Formula  Symmetry  Functional  Remark  Formation energy [eV per atom]  lab value
tetragonal InGaAl2N4 (indium gallium aluminum nitride)  No. 82  PBE  doubtful: it includes the strain energy of another functional's geometry  -0.70  -
trigonal Hf2TiC3 (hafnium titanium carbide)  No. 164  vdW-DF2  -  -1.00  -
cubic Mg2SiSe4  No. 227  PBEsol  -  -0.78  -
rhombohedral KYTe2 (potassium yttrium telluride)  No. 166  r²SCAN  doubtful: it includes the strain energy of another functional's geometry  -1.67  -
tetragonal AgAuI2 (silver gold iodide)  No. 140  PET-OMat-S (machine-learned potential)  -  0.11  -
orthorhombic Mo-Ag compound MoAg  No. 51  PBEsol  -  0.48  -
orthorhombic B2NP  No. 38  r2SCAN+rVV10  -  -0.42  -
tetragonal HfTi3N4 (hafnium titanium nitride)  No. 123  PET-MAD-S 1.6 (machine-learned potential)  -  -1.96  -
rhombohedral Mg2SiGeO6  No. 146  BLYP+D3(BJ)  -  -2.63  -
tetragonal LaRhGe3 (lanthanum rhodium germanide)  No. 107  PBEsol  -  -0.82  -
cubic W-Mo-Ru compound WMo2Ru  No. 225  PET-OMAD-S (machine-learned potential)  -  0.17  -
cubic zinc telluride  No. 216  PBEsol  -  -0.40  formation enthalpy = -119 kJ/mol (at 298 K)
cubic Sr4Se3O  No. 221  PBE  -  -2.02  -
cubic HfTa3C4 (hafnium tantalum carbide)  No. 221  TPSS  doubtful: it includes the strain energy of another functional's geometry  -0.82  -
trigonal AgTiS2 (silver titanium sulfide)  No. 164  r²SCAN  -  -1.04  -
tetragonal HfTi2C3 (hafnium titanium carbide)  No. 139  PET-OMAD-S (machine-learned potential)  -  -0.90  -
tetragonal HfZr2TiN4 (hafnium zirconium titanium nitride)  No. 119  SevenNet-l3i5 (machine-learned potential)  -  -1.71  -
LaAuSn  P63mc  vdW-DF-C09  -  -0.86  -
C49 titanium disilicide  No. 63  PBEsol  -  -0.67  TiSi2 (Fddd): formation enthalpy = -170.9 kJ/mol, or -0.5904 eV/atom (powder, high-temperature calorimetry)
cubic Ti-Mo compound TiMo  No. 221  PBEsol  -  -0.05  -
tetragonal Ti-Ag-Al compound TiAgAl  No. 107  PBEsol  -  -0.24  -
tetragonal BaAu2S2 (barium gold sulfide)  No. 139  PBEsol  -  -0.68  -
Al4Sb3P  P-43m  PBE+D3(BJ)  -  -0.17  -
cooperite (platinum monosulfide)  -  r²SCAN  -  -0.55  formation enthalpy = -20.18 kcal/mol, or -0.4375 eV/atom (298 K)
rhombohedral NaSbTe2  No. 166  LDA  -  -0.44  -
ScCu2Si2  I4/mmm  PBEsol  -  -0.56  -
half-Heusler lithium zinc arsenide  No. 216  optB88-vdW  -  -0.54  -
tetragonal InYAl2N4 (indium yttrium aluminum nitride)  No. 82  PBEsol  -  -1.09  -
trigonal ZrNbSi (zirconium niobium silicide)  No. 156  PBE  -  -0.19  -
TaMoN2  P63/mmc  r²SCAN  -  -0.90  -
trigonal TaSi2C3  No. 156  r²SCAN  -  -0.10  -
tetragonal HfZrTiN3 (hafnium zirconium titanium nitride)  No. 107  r2SCAN+SOC  doubtful: it includes the strain energy of another functional's geometry  -1.90  -